tavorite-type Fe(SO4)(OH) (C2/c) by r²SCAN+U+rVV10 -> theoretical least direct gap 2.80 eV
Bi2TeSI2 (Pmn2_1) by HSE06+D3 -> magnetic moment 0.00 μB/atom
KNiO2 (P2_1/c), double counting: following, kelvin: 600 by PBEsol+DMFT at 600 K -> magnetic ions' share of the states at the poorer edge of that gap 0.0 %
VP2O7 (Fdd2) by a study of an altermagnet's splitting in HSE06 (with r²SCAN+U's k-mesh correction) -> mean altermagnetic splitting in HSE06 0.001 eV
Bi2O3 (P-3m1) by PBE -> volume 15.8 Å³/atom [experiment: Bi2O3 (P-421c): volume = 16.88 Å³/atom (diffraction)]
Tl2AgFeF6 (Fm-3m) by r²SCAN+rVV10 -> formation energy -2.12 eV/atom
Fr2KYCl6 (Fm-3m) by r²SCAN0 -> theoretical band gap 7.41 eV
RbTiH4 (P4/mmm) by r2SCAN -> volume 14.5 Å³/atom